Computed values

1. Ba$_2$Co$_2$As$_2$N (space group P-1, no. 2): DFT (r2SCAN) log-log slope of magnetic moment versus volume 1.46, bulk modulus of elasticity 55.9 GPa
2. Fe(SO$_4$)$_2$ (space group C2/m, no. 12): r²SCAN+U+rVV10 log-log slope of magnetic moment versus volume 0.03, bulk modulus of elasticity 29.1 GPa
3. Sr$_3$Ca$_4$Ag (space group P4/mmm, no. 123): DFT (r2SCAN) log-log slope of magnetic moment versus volume 1.97, bulk modulus of elasticity 17.2 GPa
4. Ti$_3$Ta$_2$Al$_3$ (space group Immm, no. 71): DFT (r2SCAN) log-log slope of magnetic moment versus volume 3.92, bulk modulus of elasticity 138 GPa
5. La$_2$Co$_3$Ni (space group R-3m, no. 166): DFT (r2SCAN) log-log slope of magnetic moment versus volume 1.17, bulk modulus of elasticity 84.7 GPa
6. Ti$_4$Pd$_4$Au (space group I4/mmm, no. 139): DFT (r2SCAN) log-log slope of magnetic moment versus volume 3.03, bulk modulus of elasticity 164 GPa
7. LaYIn2 (space group Pmmm): DFT (r2SCAN) log-log slope of magnetic moment versus volume 1.54, bulk modulus of elasticity 54.8 GPa
8. Sc$_2$MgMn (space group P4/mmm, no. 123): DFT (r2SCAN) log-log slope of magnetic moment versus volume 0.45, bulk modulus of elasticity 55.8 GPa
9. MgCr2Pd8 (space group C2/m): DFT (r2SCAN) log-log slope of magnetic moment versus volume 0.63, bulk modulus of elasticity 154 GPa
10. Ta$_2$MnFe$_3$ (space group R-3m, no. 166): DFT (r2SCAN) log-log slope of magnetic moment versus volume 1.92, bulk modulus of elasticity 188 GPa
11. EuNiO$_3$ (space group Pnma, no. 62): r²SCAN+U log-log slope of magnetic moment versus volume 0.36, bulk modulus of elasticity 172 GPa [measured: bulk modulus = 195 GPa (distorted perovskite, refined as orthorhombic Pbnm, 8 K, synchrotron powder XRD)]
12. Co$_6$Ni$_5$Pt (space group Immm, no. 71): DFT (r2SCAN) log-log slope of magnetic moment versus volume 0.51, bulk modulus of elasticity 222 GPa